Computed values

Compound & Symmetry & System & Functional & Remark & Result & experiment \\
\hline
Cs2CuYBr6 & Fm-3m & - & r2SCAN+SOC & - & lowest zone-center optical phonon frequency (negative if imaginary) 26.44 cm-1 & - \\
ordered Ga0.5Al0.5As & #156 & +3.6% biaxial strain in (0001), no Poisson relaxation & HSE06@PBE & - & calculated smallest valence-to-conduction band gap at the same k-point 1.195 eV & - \\
sodium hexachlorotitanate & #225 & - & PBEsol & - & lowest zone-center optical phonon frequency (negative if imaginary) -78.29 cm-1; average electronic part of the relative permittivity 3.858; isotropically averaged refractive index n(λ → ∞) 1.964; n_e − n_o 0.000 & - \\
ordered WS0.75SeTe0.25 & #8 & under uniaxial strain of +0.8% in the [010] direction & r2SCAN+D3(BJ) & - & electron band mass 0.44 m_0 & - \\
TaVCrC & P-3m1 & - & PBEsol & - & N(E) within ~0.2 eV of E_F 0.734 states/eV per atom & - \\
ordered Mg0.5Zn0.5Se & #156 & 12% unlike-species pairs, P3m1 ordering & LDA & - & E_f -0.9 eV atom⁻¹ & - \\
ordered Ga0.8Al0.2As & #8 & - & PET-OMat-S+D3(BJ) (machine-learned potential) & without LO-TO splitting & top zone-centre optical mode 364 cm-1 & - \\
quartz (silica) & #154 & +1% biaxial strain in (0001), no Poisson relaxation & HSE06 & - & calculated smallest valence-to-conduction band gap at the same k-point 7.940 eV & unstrained SiO2 (P42/mnm): optical gap = 8.75 eV (single crystal, 290 K, optical absorption threshold) \\
TiSnS4 & - & atomically thin sheet, using the TiSnSe4 cell parameters & HSE06 & - & electron affinity 6.1 eV & - \\
ordered ZnS0.2Te0.8 & #160 & - & PBEsol & - & electron band mass 0.11 m_0 & - \\
Cd3STe2 & #119 & biaxially strained by -1% in the (100) plane & PET-OMAD-S (machine-learned potential) & - & volume per atom 30 A^3/atom & - \\
Sr2TiMnO6 & P4/mmm & at 8 GPa & PBE & not the ground state & volume per atom 11 A^3/atom & - \\
Ga3PAs2 & I-4m2 & on the lattice of In3PAs2 & PET-OMAD-S (machine-learned potential) & - & elastic modulus C44 33.65 GPa; Poisson's ratio ν_H in the Hill approximation 0.002; longitudinal wave speed c_L in a polycrystal 3.921 km/s; isotropic aggregate V_S 2.770 km/s; Debye temperature from elastic wave velocities 297.1 K & - \\
LaCoAl4 & #51 & under uniaxial strain of -1.6% in the [001] direction & PBEsol & - & volume per atom 18 A^3/atom & unstrained LaCoAl4 (Pmma): volume = 18.40 Å³/atom (diffraction) \\
hexagonal germanium dioxide & - & - & r2SCAN & - & calculated electronic band gap 4.1 eV & band gap = 6.6 eV (hexagonal, quartz type) \\
ordered Ge0.75Si0.25 & #156 & biaxially strained by +1.2% in the (0001) plane & Tersoff (force field) & - & lowest zone-center optical phonon frequency (negative if imaginary) 78.28 cm-1 & - \\